DFT results

GeIrSe in P2₁/c, #14 by HSE06 -> calculated smallest direct band-gap energy E_g,dir 1.28 eV, calculated SOC-corrected band gap 0.70 eV
Sr₂NiWO₆ (strontium nickel tungstate) in P2₁/c, #14 by r²SCAN+U -> calculated smallest direct band-gap energy E_g,dir 3.58 eV [experiment: Sr2NiWO6 (I4/m): band gap = 3.17 eV (powder, diffuse reflectance)]